Simulation summary

| Compound | Symmetry | Functional | Volume [Å³/atom] | measured |
|---|---|---|---|---|
| K2Nb4O11 | P-1 | DFT-r2SCAN | 13 | - |
| Ag3Sn7 | Im-3m | r²SCAN+rVV10 | 25 | - |
| MnAl8B18 | R-3m | DFT-r2SCAN | 8 | - |
| Sn3MoO6 | P-1 | r²SCAN+rVV10 | 15 | - |
| Be8SiB4 | R3m | DFT-r2SCAN | 8 | - |
| In3Al2N5 | C2 | DFT-r2SCAN | 13 | - |
| Ta2PtSn3 | Cmmm | DFT-r2SCAN | 23 | - |
| Ti3CTe | Cmcm | r²SCAN+rVV10 | 15 | - |
| rhombohedral Sb | R-3m | r²SCAN+D4 | 31 | volume = 29.96 Å³/atom (4 K, diffraction) |
| NbTcCo | Imma | DFT-r2SCAN | 14 | - |
| RbMnP | I4/mmm | r²SCAN+rVV10 | 32 | - |
| CaCu2O2 | I41/amd | r²SCAN+U+rVV10 | 13 | - |
| C5H5N3S3 | C2/c | HSE06+D3 | 12 | volume = 12.66 Å³/atom (294 K, diffraction) |
| Ba2TaO5 | P1 | DFT-r2SCAN | 16 | - |
| SrYO2 | Fd-3m | DFT-r2SCAN | 15 | - |
| YFeScCrN4 | C2/m | DFT-r2SCAN | 11 | - |
| LuMnCoSi2 | P4/nmm | DFT-r2SCAN | 15 | - |
| NiAlTaO6 | P42nm | r²SCAN+U | 10 | - |
| SrMn2As2 | P-3m1 | DFT-r2SCAN | 23 | - |
| BaV3NS4 | Pmmn | DFT-HSE06 | 19 | - |
| NbGe | P213 | DFT-r2SCAN | 17 | - |
| YNbF6 | P-1 | r²SCAN+rVV10 | 13 | - |
| AlTiSe3 | P21/m | r²SCAN+rVV10 | 23 | - |
| LaYSiS5 | P21/c | r²SCAN+rVV10 | 21 | - |